C₁₆H₁₈CdN₁₂O₂S₂ (space group P1̄, triclinic) by HSE06 → calculated lowest direct bandgap 3.99 eV, calculated energy gap including spin-orbit interaction 3.97 eV
SnNb₂O₆ (space group R3, rhombohedral) by r²SCAN → cell volume per atom 13.9 Å3/atom; vs measured: SnNb2O6 (C2/c): volume = 12.87 Å³/atom (diffraction)
Pb₂P₂S₆ (space group P2₁/c, monoclinic) by r²SCAN → hydrostatic pressure coefficient of the energy gap -41.2 meV/GPa, calculated band-gap deformation potential dE_g/d ln V 1.37 eV, bulk modulus 33.3 GPa
C₂₆H₂₈CoF₂N₄O₁₀ (space group P1̄, triclinic) by r²SCAN+rVV10 → cell volume per atom 9.1 Å3/atom
Hf₂FeCoRh₂Al₂ (space group P4̄m2, tetragonal) by r²SCAN → electric field gradient V_zz at Hf 1.17 ×10²¹ V/m², asymmetry parameter η of the Hf EFG tensor 0.94, Hf quadrupolar coupling magnitude 95.1 MHz, highest NQR transition frequency for Hf 18.4 MHz, electric field gradient V_zz at Fe -0.31 ×10²¹ V/m², asymmetry parameter η of the Fe EFG tensor 0.00
Ag₃VO₄ (space group P4̄3n, cubic) by HSE06 → calculated band-gap energy 2.09 eV
Y₅Bi₂Sb₂ (space group Cmce, orthorhombic) by r²SCAN+rVV10 → Y 4d PDOS at E_F (states/eV/Y atom) 0.80, Bi 6s PDOS at E_F (states/eV/Bi atom) 0.008, Bi 6p PDOS at E_F (states/eV/Bi atom) 0.066, Sb 5s PDOS at E_F (states/eV/Sb atom) 0.007, Sb 5p PDOS at E_F (states/eV/Sb atom) 0.082
HfRhSi (space group Pnma, orthorhombic) by r²SCAN → mean atoms-in-molecules (AIM) charge on Hf 1.68 e, mean atoms-in-molecules (AIM) charge on Rh -1.27 e, mean atoms-in-molecules (AIM) charge on Si -0.41 e
Cs₂CoNbS₄ (space group P1̄, triclinic) by r²SCAN+rVV10 → effective hole mass m_h parallel to [110] 1.6 mₑ, hole effective mass at 10 degrees from the direction perpendicular to the ab plane 20 mₑ
CePd₆Bi (space group P4/mmm, tetragonal) by r²SCAN → reflectivity at 450 nm 54 %, reflectivity at 550 nm 52 %, reflectivity at 633 nm 50 %, reflectivity at 650 nm 50 %
Y₆CrO₁₂ (space group R3̄, rhombohedral) by r²SCAN → C11 236 GPa, C12 134 GPa, C13 99.2 GPa, C33 256 GPa, C44 73.0 GPa, C14 -8.8 GPa
Sc₃SnN₂ (space group P6₃/mmc, hexagonal) by r²SCAN → compression modulus 138 GPa